r²SCAN+rVV10 predicts that rhombohedral BiInSe₃ (R3m) has a formation energy of -0.6 eV/atom.
r²SCAN+rVV10 predicts that orthorhombic Zr₁₁Sn₂Te₃ (111) (F222) has a surface energy of 1.4 J/m2.
r2SCAN gives monoclinic gadolinium metaborate (C2/c) a density of 4.84 g/cm³, an energy above competing phases of 2 meV/atom and a cohesive energy of 6.91 eV/atom.
r²SCAN+rVV10 predicts that monoclinic Rb₃AsTe₃ (110) (C2/c) has an ionization energy of 4.2 eV.
HSE06 fit to orders predicts that orthorhombic LaMoO₃ (Pnma) (transition: Néel) has a mean-field Néel temperature by the fit to orders in HSE06 of 557 K, a Curie-Weiss temperature by the fit to orders in HSE06 of -580 K, a magnon bandwidth by the fit to orders in HSE06 of 96 meV and a magnon speed by the fit to orders in HSE06 of 36.7 km/s.
r²SCAN+rVV10 gives tetragonal RbAgCdTe₂ (103) (I4̄m2) (remark: may be polar) a surface energy of 0.4 J/m2.
r²SCAN+rVV10 gives hexagonal silicon monophosphide (P6₃/mmc) a volume of 21 Å³/atom. Experiment gives SiP (Cmc21) a volume of 20.64 Å³/atom (293 K, diffraction).
r2SCAN predicts that cubic Ta₃Zn₃C (Fd3̄m) has a net magnetic moment of 0.0 μB/atom.
HSE06 gives Tl4Ge7S3 (P-3m1) a computed least direct gap of 0.73 eV.
r2SCAN predicts that Al4GeAs2Se (P-42m) has a density of 3.65 g/cm³ and a cohesive energy of 3.84 eV/atom.
r²SCAN+rVV10 predicts that tetragonal Zn₂SnS₂Cl₄ (P4̄m2) (gap: HSE06, wavelength: 299, thickness: 500) has a computed Kane energy of the transition across the least direct gap of 1.23 eV.
strained cells' stresses (r²SCAN+rVV10) predicts that rhombohedral TlAgBi₂Se₄ (R3̄m) (temperature: 600, bands: hse06, carriers: electrons, doping: 19) has a longitudinal modulus, as AMSET was given it of 76 GPa.
a fit to the RPA's screening (on r²SCAN's bands) gives triclinic BiAsO₃ (P1̄) an inverse range of the screening of 1.30 Å⁻¹.
r²SCAN+U predicts that CaV2O6 (Pbcn) has a volume of 11 Å³/atom.
r2SCAN predicts that orthorhombic Sr₅La₂Bi₂MgAlO₉ (Cmmm) has a density of 5.84 g/cm³, an energy above competing phases of 74 meV/atom, a cohesive energy of 5.41 eV/atom and a states at Fermi level of 0.13 per eV per atom.
r²SCAN+U gives monoclinic Ag₂Mg₂Fe(PO₄)₃ (C2/c) a shear modulus of 57 GPa and a Young's modulus of 149 GPa.